{"formula": "BaZnSe2", "sg": "Pnma", "xc": "DFT-HSE06", "theoretical smallest direct gap [eV]": 2.922}
{"formula": "BeHg2Te3", "sg": "Cmc2_1, No. 36", "case": "(100) surface, 13.1 Å film", "xc": "HISS", "theoretical smallest direct gap [eV]": 2.095}
{"formula": "Na5Cl4Br", "sg": "C2/m, No. 12", "case": "(010) surface, 8.0 Å film", "xc": "DFT-r2SCAN", "theoretical smallest direct gap [eV]": 4.896}
{"formula": "BaMgF4", "sg": "Cmcm, No. 63", "case": "(010) surface, 21.6 Å film", "expt.": "bulk BaMgF4 (Cmc21): optical gap 9.5 eV (absorption onset from transmission and excitation spectra)", "xc": "HISS+SOC", "theoretical smallest direct gap [eV]": 9.773}